Simulation summary

1. CaSi2B2O8 (Pnma): HSE lattice parameter along the a axis 8.076 angstrom, unit-cell parameter b 7.736 angstrom, length of lattice vector c 8.779 angstrom [lab value: a = 8.037, b = 7.722, c = 8.757 Å (298 K, diffraction, on the paper's own axes)]
2. orthorhombic chromium arsenide: PBE+D3 lattice parameter along the a axis 5.468 angstrom, unit-cell parameter b 3.560 angstrom, length of lattice vector c 6.028 angstrom [lab value: a = 5.652, b = 3.469, c = 6.208 Å (powder X-ray diffraction, on the paper's own axes)]